r²SCAN+rVV10 gives LiCePo2 [R-3m, rhombohedral] a mean electron effective mass of 13.00 m_e.
r²SCAN gives Ag2ZnF8 [P21/c] an elastic constant (C11) of 70.0 GPa, an elastic constant (C12) of 15.5 GPa, an elastic constant (C13) of 31.7 GPa, an elastic constant (C22) of 44.4 GPa, an elastic constant (C23) of 18.7 GPa and an elastic constant (C33) of 76.0 GPa.
r²SCAN+rVV10 predicts that C5H6ClN3O2 [P-1, triclinic] has a volume of 10 Å³/atom. In experiments on it, the volume is 10.45 Å³/atom (100 K, diffraction).
r²SCAN predicts that BaCa2Ag [Cmcm, orthorhombic] has a nearest neighbours (Ca–Ag) of 3.21 Å and a nearest neighbours (Ba–Ag) of 3.53 Å.
r²SCAN gives the 121Sb nuclear gamma resonance (NGR) spectrum of Pd3Pt2Sb2 [C2/m, monoclinic] an isomer shift against InSb (Sb) of 1.50 mm/s, a quadrupole coupling (Sb) of 2.44 mm/s, a field gradient Vzz (Sb) of -5.57 ×10²¹ V/m² and a field gradient's asymmetry (Sb) of 0.38.
r²SCAN gives Ti3Nb2Rh2 [I4/mmm, tetragonal] an interband ε2 (0.5 eV) of 104, an interband ε2 (0.75 eV) of 67, an interband ε2 (1 eV) of 62, an interband ε2 (1.25 eV) of 51, an interband ε2 (1.5 eV) of 41 and an interband ε2 (2 eV) of 21.
r²SCAN gives Ba2CaV2O8 [R-3m] a bulk over shear modulus of 2.64, a longitudinal sound speed of 5.22 km/s, a transverse sound speed of 2.62 km/s, a mean sound speed of 2.94 km/s, a Debye temperature of 354 K and a minimum lattice thermal conductivity of 0.95 W/(m K).
r²SCAN+rVV10 predicts that Rb2PtHgH6 [P-3m1] has a nearest neighbours (Pt–H) of 1.64 Å, a nearest neighbours (Rb–H) of 2.88 Å and a nearest neighbours (Hg–H) of 3.24 Å.
r²SCAN+rVV10 gives Ag4I3Br [I-42m] a bulk modulus of 33 GPa.
r²SCAN gives Lu2O2(CO3) [Cmcm, orthorhombic] a formation energy of -3.0 eV/atom.
r²SCAN gives MgHf3Ir4 [R-3m, rhombohedral] a mean interband ε2 from 800 to 2500 nm of 21.
HSE06 gives Co2HTeO6 [P1] a sizes of the largest moments within atomic spheres (Co) of 2.54 μB.
r²SCAN+rVV10 shifted to the HSE06 gap predicts that Na2PbI4 [Cmmm, orthorhombic] has an onset of direct absorption at 1 per μm of 3.75 eV, a calculated onset above band gap of 0.19 eV, an onset of direct absorption at 10 per μm of 4.14 eV, a direct absorption at 589 nm of 0.00 per μm and an efficiency of an ideal solar cell 0.5 μm thick by direct absorption of 0.4 %.
r²SCAN+rVV10 predicts that C26H34N2O4S4 [P-1, triclinic] has an energy above hull of 168 meV/atom, a cohesive energy of 4.63 eV/atom and a density of 1.48 g/cm³.
r²SCAN gives Ag3Hf2F14 [P-1, triclinic] an elastic constant (C11) of 42.1 GPa, an elastic constant (C12) of 29.7 GPa, an elastic constant (C13) of 28.7 GPa, an elastic constant (C22) of 67.0 GPa, an elastic constant (C23) of 32.6 GPa and an elastic constant (C33) of 81.3 GPa.
r²SCAN gives FeAuSb4 [P21/c, monoclinic] an electrons per atom (filled shells, Sb 5p) of 3.4 and a band centre from the Fermi level (filled shells, Sb 5p) of -3.11 eV.
r²SCAN+U gives Fr2TlMo3F12 [R-3m, rhombohedral] a Curie Weiss temperature of -16 K.
r²SCAN gives Mg5Pd6Sn [Cmmm, orthorhombic] a resistivity times mean free path along worst axis of 12.6 ×10⁻¹⁶ Ω m².
r²SCAN predicts that HfZrNb14 [Cmmm, orthorhombic] has a plasma frequency of 6.18 eV, a rms Fermi velocity of 4.40 ×10⁵ m/s, a resistivity times mean free path of 6.25 ×10⁻¹⁶ Ω m², a lowest plasma frequency of 5.47 eV, a highest plasma frequency of 7.14 eV and a resistivity times mean free path along best axis of 4.62 ×10⁻¹⁶ Ω m².
r²SCAN+rVV10 predicts that Cd3SnBr8 [R-3m, rhombohedral] has an electron mass (in the ab plane) of 0.34 m_e and an electron mass (along c) of 0.38 m_e.
HSE06 gives NaScCu2P2 [P-3m1] a calculated band gap of 0.0 eV.
r²SCAN gives LaMgZn11 [C2/m, monoclinic] a nearest neighbours (Zn–Zn) of 2.56 Å, a nearest neighbours (Mg–Zn) of 2.64 Å and a nearest neighbours (La–Zn) of 3.20 Å.
r²SCAN predicts that Fe4PtAl5 [P4/mmm] has a states at the Fermi level of 0.46 per eV per atom.
r²SCAN+rVV10 predicts that Pt2SnBi2 [P21/m, monoclinic] has a mean Bader basin volume (Pt) of 23.4 Å³, a mean Bader basin volume (Sn) of 19.8 Å³ and a mean Bader basin volume (Bi) of 29.0 Å³.